DFT results

## Co₄HfZrSi₄ (space group Cmmm)
GGA-PBEsol results
heat of formation: -0.85 eV atom⁻¹

## Mg2Zn3S5 (space group Cm), As substituting for S (site 1 of 5), 1 in 15
PBE+D3 results
total magnetic moment per cell: 1 Bohr magnetons
maximum local spin moment: 0.750 Bohr magnetons

## BaCdAsF (space group P4/nmm), (100) surface, 6.6 Å film
PET-MAD-S 1.6 (machine-learned potential) results
surface energy γ: 0.71 J/m²

## Cd₄S₃Se (space group P3m1), neutral Se on the S site (Se_S) (site 2 of 3), 32-atom cell, from the pure elements
GGA-PBEsol results
E_f: 0.16 eV

## GaAl₃O₆ (space group Cm), neutral missing Al atom (v_Al) (site 3 of 3), 30-atom cell
GGA-PBE results
total magnetic moment per cell: 2.998 Bohr magnetons
maximum local spin moment: 0.488 Bohr magnetons

## InGaPSb (space group R3m), (11-20) surface, 8.6 Å film
GGA-PBE results
EA: 3.95 eV

## 3R-MoTe2 (space group R3m), sheet, 2 layers
DFT-LDA results
remark: doubtful
EA: 4.04 eV
experiment: MoTe2 (P63/mmc): electron affinity = 4.14 eV (film, 5.6 nm, UPS valence edge combined with the Tauc gap)

## WMoVS6 (space group Cm)
DFT-LDA results
density of states within about 0.2 eV of the Fermi energy: 0.368 states/eV per atom

## GeSi₃ (space group R3m), (11-20) surface plane, 3.9 Å film, hydrogen-capped
GGA-PBE results
calculated energy band gap: 2.17 eV

## stishovite (silicon dioxide) (space group P4₂/mnm), (100) surface plane, 6.3 Å film
GGA-PBEsol results
surface energy γ: 1.31 J/m²
experiment: SiO2 (phase not stated): mean surface energy = 0.287 J/m²

## MoPO₅ (space group P4/n), neutral missing Mo atom (v_Mo), 28-atom cell, from the pure elements
GGA-PBEsol results
E_f: 9.73 eV

## lithium indium ditelluride (space group P3m1), neutral In on the Te site (In_Te) (next to 3 In and 1 Li), 36-atom cell, from the pure elements
LAK results
remark: doubtful: it includes the strain energy of another functional's geometry
E_f: 2.11 eV

## titanium monosilicide (space group Cmmm), (010) surface plane, 12.4 Å film
LDA (VWN) results
remark: doubtful: it includes the strain energy of another functional's geometry
surface energy γ: 1.52 J/m²

## W3Mo2 (space group C2/m)
r²SCAN results
V/N: 15.9 Å^3/atom

## NiCuAg (space group Cmcm)
GGA-PBE results
remark: doubtful
density of states within about 0.4 eV of the Fermi energy: 0.749 states/eV per atom

## ZrSnS₄ (space group P2/m), P at the S position (P_S) (next to 2 Sn and 1 Zr), 25% P
PBE+D3(BJ) results
calculated HOMO-LUMO energy gap ΔE_HL: 0.000 eV

## Cs5RbCl6 (space group P-3m1), neutral H interstitial, 36-atom cell, from the pure elements
PBE+D3 results
remark: doubtful: it includes the strain energy of another functional's geometry
E_f: 2.14 eV

## Sc₂AlN₃ (space group Immm), (001) surface plane, 9.2 Å film
GGA-PBE results
surface energy γ: 2.53 J/m²

## Cd₃Hg₂Se₅ (space group I-4m2), (100) surface plane, 8.7 Å film
DFT-LDA results
EA: 4.73 eV

## FeTeS (space group P2₁/c)
GGA-PBE results
shortest interatomic distance: 2.341 angstrom

## antiperovskite Y₃TlC
GGA-PBEsol results
calculated energy band gap: 0.00 eV

## HgCd₂SeTe₂ (space group I-4m2), (100) surface plane, 9.2 Å film
HSEsol results
valence band maximum below the vacuum level: 5.79 eV

## WMoSi₄, thin film exposing the (100) face, about 8 Å thick ({001} on the underlying tetragonal axes), with Ge for the outermost Si
GGA-PBEsol results
density of states within about 0.2 eV of the Fermi energy: 0.532 states/eV per atom

## WMo₂S₆ (space group Cm), 2D sheet, 2 layers
HSE06@PBE results
remark: doubtful
EA: 3.67 eV